Calculations on Cd₂SeTe₄Zn₃ (Imm2) with LDA yield a theoretical density of 5.937 g/cc, an average distance from each atom to its closest neighbor of 2.612 Å, a unit-cell edge length a of 4.298 Å, a b-axis length of 4.315 Å, a unit cell dimension c of 30.47 Å and a Cd-site bond length averaged over the 4 nearest neighbours of 2.721 Å.
With rigid-ion Morse (force field), we obtain for beta-Li₂O₃Ti (C2/c) an atomic volume of 9.1 Å^3/atom. In the lab, Li2O3Ti (C2/c) shows a volume of 8.86 Å³/atom (diffraction).